crystal; space group; experiment; theory; result
CeCu2Si2; I4/mmm, No. 139; bulk modulus = 112 GPa (powder, synchrotron X-ray equation of state in a diamond-anvil cell); OFR2; bulk modulus 124 GPa
Tl2Hg3Te4; C2/c, No. 15; optical gap = 0.9 eV (at an unstated temperature); HSE06; calculated VBM–CBM gap 1.49 eV
α-lanthanum sulfide; -; formation enthalpy = -1184.1 kJ/mol, or -2.4545 eV/atom (rhomb, 298 K); HSE06; enthalpy of formation -2.44 eV/atom
Bi2I4O13; P2_12_12_1, No. 19; a = 5.683, b = 12.394, c = 16.849 Å (163 K, diffraction, on the paper's own axes); BLYP; "lattice parameter a 6.151 angstrom; length of lattice vector b 12.784 angstrom; lattice parameter c 17.485 angstrom"
Nb5Ga3; I4/mcm, No. 140; a = 10.32, c = 5.06 Å (W5Si3 type); vdW-DF3-opt2; "lattice parameter a 10.294 angstrom; lattice parameter c 5.046 angstrom"
Eu2W3O12 (europium(III) tungstate); C2/c, No. 15; -; B3LYP; "lattice parameter a 7.788 angstrom; length of lattice vector b 11.671 angstrom; lattice parameter c 11.595 angstrom; lattice angle β 109.58 °"
Mo (molybdenum); Im-3m, No. 229; bulk modulus = 262.6 GPa (bcc, 298 K); rev-vdW-DF2; bulk modulus 270 GPa
Ba4Ru3O10; Cmce, No. 64; -; HSEsol; "isotropic modulus of rigidity 53.7 GPa; aggregate Young's modulus 140 GPa; isotropic transverse contraction ratio 0.303; single-crystal elastic constant C11 202 GPa; single-crystal elastic constant C12 82.6 GPa; single-crystal elastic constant C13 75.6 GPa"